Calculated properties

Q: What does HSE12 give for CoCu2Ni2 [I4mm]?
A: The magnetic moment is 0.7 μB/atom.

Q: What does PBEsol give for CoNi5Al [I4mm]?
A: The magnetic moment is 0.5 μB/atom.

Q: What does HSE06 give for FeAu4PdSb [P4/mmm] (remark: not the ground state)?
A: The magnetic moment is 0.0 μB/atom.

Task: estimate the LDA result for L10 CoPt [P4/mmm] (+3% biaxial strain in the (001) plane).
Answer: magnetic moment 1.1 μB/atom
In experiments on unstrained CoPt (P4/mmm), the net moment is 1.2 μB/atom.

Q: What does HSE06 give for Fe3Pt12Al [P4/mmm] (under biaxial strain of +2.25% in the (001) plane)?
A: The magnetic moment is 0.4 μB/atom.

Task: estimate the AM05 result for IrPt4Ni3 [I4/mmm].
Answer: magnetic moment 0.3 μB/atom

Task: estimate the LDA result for AuNiPd2 [P3m1].
Answer: magnetic moment 0.3 μB/atom

Task: estimate the HSE06 result for TlCrF6 [R-3] ((0001) biaxial strain, ε∥ = +1.5%, ε⊥ = 0).
Answer: magnetic moment 0.4 μB/atom

Task: estimate the PBEsol+SOC result for Rb2MgMnF6 [P4/mmm] (remark: not the ground state).
Answer: magnetic moment 0.5 μB/atom

Q: What does EV93 give for Cr2PtCu [P4/mmm]?
A: The magnetic moment is 0.0 μB/atom.

Q: What does HSE06 give for YbFe2Ge2 [I4/mmm] ((110)-layered antiferromagnetic order)?
A: The magnetic moment is 0.0 μB/atom.

Q: What does rVV10 give for Ti3Cu2In3 [P-62m] (-0.8% biaxial strain in the (0001) plane)?
A: The magnetic moment is 0.1 μB/atom.

Task: estimate the AM05 result for Co3Pd2Ge3 [P3m1].
Answer: magnetic moment 0.3 μB/atom

Q: What does PBEsol give for Hf4FeZn3 [P4/mmm] (FM)?
A: The magnetic moment is 0.1 μB/atom.

Q: What does r2SCAN give for oxyvanite (trivanadium pentoxide) (at 7.5 gigapascals)?
A: The magnetic moment is 0.6 μB/atom.

Q: What does EV93 give for RbFeF6 [R-3m] (moments aligned ↑↑↓)?
A: The magnetic moment is 0.1 μB/atom.

Q: What does PBEsol give for Mn5Fe2Co3 [P4/mmm]?
A: The magnetic moment is 1.8 μB/atom.

Task: estimate the r2SCAN result for Ba2SrRuSe6 [R-3].
Answer: magnetic moment 0.3 μB/atom

Q: What does HSE06 give for Gd6CoTe2 [P-62m] (-3% [0001] uniaxial strain) (remark: doubtful)?
A: The magnetic moment is 5.2 μB/atom.

Q: What does PBEsol give for Mn3Cu3Se8 [R-3m] (↑↑ spin arrangement)?
A: The magnetic moment is 0.5 μB/atom.

Task: estimate the PBEsol result for Cr2VNb2N5 [P1] (remark: doubtful).
Answer: magnetic moment 0.4 μB/atom

Task: estimate the PBEsol result for Mn2N (dimanganese nitride) [Pnnm] ((001) biaxial strain, ε∥ = +2%, ε⊥ = 0).
Answer: magnetic moment 1.3 μB/atom

Q: What does LDA give for PbMoF6 [R-3m]?
A: The magnetic moment is 0.2 μB/atom.

Q: What does PBEsol give for BiTl2FeO6 [P1] (↑↑ spin arrangement)?
A: The magnetic moment is 0.5 μB/atom.